First-principles data

OFR2 run on orthorhombic Pd3Ag2Sb (palladium silver antimonide) in Cmmm finished: formation energy = -0.21 eV per atom
HSE06 run on Mg2AgGaSeS3 in Cm finished: theoretical smallest direct gap = 3.103 eV
HSE06+D3(BJ) run on orthorhombic C4H10N2O4 in Pccn, -1% biaxial strain in the (010) plane finished: theoretical smallest direct gap = 7.032 eV
HSE06+D3(BJ) run on triclinic C9H6FeO8 in P-1 (remark: without LO-TO splitting) finished: highest zone-center phonon = 3202 cm⁻¹
MS0 run on rhombohedral W3VCrN5 (tungsten vanadium chromium nitride) in R3m (remark: not the ground state; doubtful: it includes the strain energy of another functional's geometry) finished: formation energy = -0.22 eV per atom
r2SCAN+rVV10 run on monoclinic intermetallic LaCoNiGa5 in C2 finished: density of states within about 0.4 eV of the Fermi level = 0.394 states/eV per atom
PET-OMat-S (machine-learned potential) run on monoclinic intermetallic Ni2AuAgPb4 in P2/m finished: shear modulus (Hill average) = 19.53 GPa, Young's modulus (Hill average) = 53.10 GPa, Poisson's ratio (Hill average) = 0.359, longitudinal speed of sound in a polycrystal = 2.776 km/s, transverse speed of sound in a polycrystal = 1.301 km/s, elastic Debye temperature = 154.5 K
OFR2 run on monoclinic K2Au2SeS5 in C2 finished: volume = 25.8 Å³ per atom
r2SCAN+D3(BJ) run on tetragonal cesium uranate (Cs2UO4) in I4/mmm, +0.75% biaxial strain in the (001) plane finished: static dielectric constant = 12.3
r2SCAN run on tetragonal intermetallic VMnAl2 in P4/mmm, +3% biaxial strain in the (001) plane finished: magnetic moment = 0.83 μB per atom
PBEsol+SOC run on hexagonal intermetallic CoNi5 in P-62m finished: magnetic moment = 0.82 μB per atom
r2SCAN run on Ba3Ga2O6 in I4/mmm, at 20 GPa finished: change in volume = -12.44 %
r2SCAN run on Al3BAs4 in R3m finished: volume = 20.7 Å³ per atom
r2SCAN run on tetragonal titanium monosulfide (TiS) in I4_1md finished: bulk modulus = 150 GPa
r2SCAN run on rhombohedral Ti3MoSe6 (titanium molybdenum selenide) in R-3 finished: formation energy = -1.14 eV per atom
HSE06 run on rhombohedral In2Al3AsP4 in R3m, +1.6% biaxial strain in the (0001) plane, other dimensions held finished: theoretical band gap = 1.62 eV
r2SCAN+SOC run on VAu3 in Pm-3m, on the lattice of VPt3 finished: density of states within about 0.2 eV of the Fermi level = 0.701 states/eV per atom, largest spin moment on one atom = 2.623 μB, largest orbital moment on one atom, in size = 0.051 μB
r2SCAN run on tetragonal intermetallic Nb4FeIr3 in I4/mmm (remark: without LO-TO splitting) finished: highest zone-center phonon = 256 cm⁻¹
rigid-ion Morse (force field) run on monoclinic magnesium orthogermanate (Mg2GeO4) in C2/m finished: shear modulus (Hill average) = 57.36 GPa, Young's modulus (Hill average) = 151.9 GPa, Poisson's ratio (Hill average) = 0.324, longitudinal speed of sound in a polycrystal = 7.101 km/s, transverse speed of sound in a polycrystal = 3.625 km/s, elastic Debye temperature = 560.0 K; vs experimental value: Mg2GeO4 (Pnma): transverse speed of sound = 4.22 km/s (polycrystal, 98.3% dense, 293 K, ultrasonic); Mg2GeO4 (olivine structure, Pnma): longitudinal speed of sound = 7.31 km/s (polycrystal, bulk density 4.038 g/cm3); Mg2GeO4 (spinel, Fd-3m): shear modulus = 110 GPa (single crystal, 298 K)
MS-PBEl run on monoclinic intermetallic Mg2Au3Ag4 in C2/m, at 20 GPa finished: volume = 15.1 Å³ per atom
PBEsol run on La3CuZrS7 in P63 finished: electron effective mass = 0.76 electron masses
PBEsol run on rhombohedral SnGeSeTe in R3m, +2% biaxial strain in the (10-10) plane finished: volume = 27.0 Å³ per atom
LDA run on Li2TaO3 in C2/m, C2/m order (remark: doubtful: the gap is so narrow that the bands may be inverted) finished: hole mass (harmonic mean over directions) = 1.489 m_e
r2SCAN+D3(BJ)-ATM run on monoclinic intermetallic MgZrGa6 in Cm (remark: doubtful: it includes the strain energy of another functional's geometry) finished: formation energy = -0.26 eV per atom